G0W0@r2SCAN predicts that triclinic niobium pentabromide (NbBr₅) [P1̄, No. 2] (at the r2SCAN+rVV10 geometry) has a calculated VBM–CBM gap of 3.00 eV. As measured, NbBr5 (phase not stated) has a band gap of 2.0 eV.

r2SCAN+D4 gives orthorhombic CuFe₂S₃ a bulk modulus B0 of 72 GPa. As measured, it has a bulk modulus of 55.3 GPa (orthorhombic cubanite, single crystal, 300 K, single-crystal X-ray compression).

r2SCAN predicts that Al2W3O12 [Pbcn] has a G (polycrystalline average) of 42.1 GPa, a polycrystalline elastic modulus E of 100 GPa, an isotropic transverse contraction ratio of 0.191, an elastic tensor component C11 of 87.3 GPa, an elastic tensor component C12 of 16.4 GPa and an elastic tensor component C13 of 12.2 GPa.

HSE06 gives tetragonal dicalcium magnesium disilicate (Ca₂MgSi₂O₇) [P4̄2₁m, No. 113] a calculated smallest direct band-gap energy Eg,dir of 6.75 eV.

vdW-DF3-opt2 predicts that kagome-staircase nickel orthovanadate has an enthalpy of formation of -1.75 eV per atom.

optB86b-vdW predicts that monoclinic potassium hexafluoroyttrate has an enthalpy of formation of -3.48 eV per atom.

r2SCAN+rVV10 predicts that orthorhombic Mn₃B₄ (manganese boride) [Immm, No. 71] has an enthalpy of formation of -0.42 eV per atom. Experimentally, it has a formation enthalpy of -236.4 kJ/mol (orthorhombic, 298 K).

BLYP gives barium gadolinium niobate double perovskite [I4/m, No. 87] a Gd spin moment of 6.78 Bohr magnetons.

HSEsol predicts that olivine lithium iron phosphate (remark: of the electrons alone, at long wavelengths) has a refractive index n of 1.72 and a n_max − n_min of 0.00952. In the lab, LiFePO4 (Pnma) shows a refractive index of 1.694 (triphylite, at 589 nm, least principal value) and a size of the birefringence of 0.007 (triphylite, at 589 nm).

PBE+D3 predicts that calomel (mercurous chloride) (remark: without LO-TO splitting) has an ω_max(Γ) of 262 cm⁻¹. In experiments on it, the highest zone-centre phonon is 279 cm⁻¹ (Raman and infrared spectroscopy).

optB86b-vdW gives cubic gadolinium hexaboride (GdB₆) [Pm3̄m, No. 221] a mean atomic volume of 9.9 Å3/atom. Experiment gives it a volume of 9.93 Å³/atom (diffraction).

rev-vdW-DF2 predicts that monoclinic gallium(III) sulfide [Cc, No. 9] has a mean atomic volume of 21.8 Å3/atom. In the lab, it shows a volume of 21.34 Å³/atom (294 K, diffraction).

HSE06 gives indium phosphide (InP) a high-frequency dielectric constant of 9.14. When InP (F-43m) is measured, the electronic permittivity is 9.6 (table mostly at 300 K).

B3LYP predicts that Pb4Ga4GeS12 [P-421c] has a unit cell dimension a of 13.119 Å and a cell length c of 6.493 Å. In the lab, Pb4Ga4GeS12 (P-421c) shows a = 12.673, c = 6.128 Å (tetragonal).

LAK gives matlockite-type lead fluorobromide an enthalpy of formation of -1.99 eV per atom.

PBEsol gives beta-pyrochlore RbOs₂O₆ a longitudinal sound velocity of 5.95 km/s, a transverse sound velocity of 3.46 km/s and a θ_Debye of 469 K. In experiments on RbOs2O6 (Fd-3m), the Debye temperature is 186 K (β-pyrochlore).

HSE06+D3 predicts that monoclinic sodium nickel oxide has an enthalpy of formation of -1.43 eV per atom.

RPBE predicts that YBCO (Ba2YCu3O7) has a G (polycrystalline average) of 47.0 GPa, a polycrystalline elastic modulus E of 120 GPa, an isotropic transverse contraction ratio of 0.275, an elastic tensor component C11 of 191 GPa, an elastic tensor component C12 of 102 GPa and an elastic tensor component C13 of 45.5 GPa. When it is measured, the shear modulus is 38.5 GPa (291 K, bulk YBCO with microcracks), the Young's modulus is 157.9 GPa (powder, 0 K, ultrasonic pulse-echo) and the Poisson's ratio is 0.26.

vdW-DF3-opt2 predicts that hexagonal Laves phase ScOs₂ has a unit cell dimension a of 5.190 Å and a cell length c of 8.479 Å. When it is measured, a = 5.179, c = 8.484 Å (hexagonal Laves C14, MgZn2-type, 300 K, powder XRD).

AM05 gives YbAgGe [P-62m] a unit cell dimension a of 7.003 Å and a cell length c of 4.230 Å. Measurements on YbAgGe (P-62m) find a = 7.052, c = 4.139 Å (diffraction).

r2SCAN+rVV10 gives tetradymite-type Sb₂Te₂Se [R3̄m, No. 166] a binding energy per atom relative to free atoms of 2.86 eV per atom.

r2SCAN gives FeB-type lanthanum monosilicide [Pnma, No. 62] a mean atomic volume of 25.9 Å3/atom. When it is measured, the volume is 25.16 Å³/atom (diffraction).

G0W0@HSE06 predicts that monoclinic Rb₃Ta₂AsS₁₁ [Cc, No. 9] (at the r2SCAN+rVV10 geometry) has a calculated smallest direct band-gap energy Eg,dir of 3.62 eV. In the lab, Rb3Ta2AsS11 (Cc) shows an optical gap of 2.21 eV (powder, electronic absorption spectroscopy).

RPBE gives normal spinel zinc ferrite a unit cell dimension a of 8.590 Å. Measurements on it find a = 8.441 Å (spinel, X-ray powder diffraction).